Task: estimate the DFT (LDA) result for tetragonal perovskite lead(II) titanate ((110) biaxial strain, ε = -3.6%).
Answer: calculated band gap 1.6 eV

Q: What does DFT (LDA) give for monoclinic SnGeSeTe [Pm] (+3.6% shear, axes [100] and [010]) (remark: doubtful: the gap is so narrow that the bands may be inverted)?
A: The mean electron effective mass is 0.14 m_e.

Q: What does DFT-PBEsol give for tetragonal Tl₂TaNbO₆ [P4/mmm]?
A: The formation energy is -2.2 eV/atom.

Task: estimate the DFT (LDA) result for orthorhombic Pb₃SeO₆ [Cmcm].
Answer: calculated band gap 2.0 eV

Q: What does rigid-ion Morse (force field) give for orthorhombic MgCoO₂ [Pmn2₁] ((010) biaxial strain, ε = -1%)?
A: The energy relative to the unstrained cell is 0.860 meV/atom and the mean in-plane stress, positive in tension is -1.141 GPa.

Q: What does mBJ give for monoclinic Sc₂In₂AlN₅ [C2/m]?
A: The calculated smallest direct gap is 2.473 eV.

Q: What does DFT (LDA) give for monoclinic ScSbTe₃ [C2]?
A: The mean distance from the Sc site to its 6 nearest neighbours is 2.948 Å.

Task: estimate the DFT-PBE result for monoclinic LaAsSe₃ [P2₁/m] (in the unit cell of LaAsS₃).
Answer: mean distance to the nearest neighbour 2.510 Å and mean distance from the Se site to its first shell of neighbours 2.382 Å

Q: What does DFT-PBEsol give for tetragonal Fe₂CoPd [P4/mmm]?
A: The volume is 12 Å³/atom.

Task: estimate the DFT-PBE result for a sheet of MgO.
Answer: ionization energy 4.6 eV

Task: estimate the DFT-PBEsol result for InAlO3 [R3] (-1.5% biaxial strain in the (0001) plane, other dimensions held) (remark: doubtful).
Answer: energy relative to the unstrained cell 7.614 meV/atom

Q: What does DFT-PBE give for orthorhombic Ga₅AlAs₆ [C222] ((001) biaxial strain, ε = -2%)?
A: The longest distance from Al to its first shell of neighbours is 2.466 Å and the strain normal to the (001) plane is 1.759 %.

Q: What does DFT-PBEsol give for CsCl-type rhodium aluminide?
A: The formation energy is -1.1 eV/atom.
In experiments on RhAl (Pm-3m), the formation enthalpy is -212.7 kJ/mol (powder, direct synthesis calorimetry).

Task: estimate the DFT (LDA) result for rhombohedral InAlPAs [R3m] (remark: without LO-TO splitting).
Answer: highest zone-center phonon frequency 385 cm-1

Q: What does DFT-PBEsol give for a freestanding sheet of tantalum(IV) telluride?
A: The formation energy is -0.3 eV/atom.

Task: estimate the DFT (r2SCAN) result for VNbN2 [P3m1] (at 6 GPa).
Answer: density of states within about 0.2 eV of the Fermi level 0.461 states/eV per atom and mean Fermi velocity 2.854 10⁵ m/s